Task: estimate the DFT-HSE06 result for AlSbO3 (R3m).
Answer: computed VBM–CBM gap 4.34 eV

Q: What does DFT-HSE06 give for CdGaAsS (R3m, no. 160)?
A: The computed VBM–CBM gap is 1.35 eV.

Q: What does DFT-HSE06 give for scandium disilicate (P2_1/c, no. 14)?
A: The computed VBM–CBM gap is 6.67 eV.

Q: What does DFT-HSE06 give for defect chalcopyrite HgAl2Te4?
A: The computed VBM–CBM gap is 1.92 eV.

Q: What does DFT-HSE06 give for FePSe (P2_1/c, no. 14)?
A: The computed VBM–CBM gap is 0.95 eV.

Q: What does DFT-HSE06 give for yttrium hafnate pyrochlore?
A: The computed VBM–CBM gap is 4.77 eV.

Task: estimate the DFT-HSE06 result for Dy2CO (C2/c) (remark: 4f levels left out).
Answer: computed VBM–CBM gap 0.00 eV

Task: estimate the DFT-HSE06 result for ordered Ba0.5Sr0.5O (R-3m, no. 166).
Answer: computed VBM–CBM gap 3.98 eV

Q: What does DFT-r2SCAN give for Hg2Ir2O7 (Fd-3m)?
A: The computed VBM–CBM gap is 0.00 eV.

Task: estimate the DFT-PBEsol result for Hf2PdSb3 (P-4m2, no. 115).
Answer: computed VBM–CBM gap 0.00 eV

Task: estimate the DFT-HSE06 result for orthorhombic zinc germanium nitride (Pna2_1, no. 33).
Answer: computed VBM–CBM gap 3.25 eV
As measured, ZnGeN2 (Pna21) has a band gap of 3.2 eV (powder, diffuse reflectance at room temperature).

Task: estimate the DFT-HSE06 result for BaBe3O4 (P-62c, no. 190).
Answer: computed VBM–CBM gap 5.91 eV

Q: What does DFT-HSE06 give for Mg2BiN (Cmcm)?
A: The computed VBM–CBM gap is 0.00 eV.

Task: estimate the DFT-HSE06 result for Sc2SiS (Cmcm, no. 63).
Answer: computed VBM–CBM gap 0.00 eV

Q: What does DFT-HSE06 give for CaCdSe2 (P-4m2, no. 115)?
A: The computed VBM–CBM gap is 2.57 eV.

Task: estimate the DD-r2SCANH with spin-orbit coupling result for K3AuTe (Cmcm, no. 63).
Answer: computed VBM–CBM gap 2.96 eV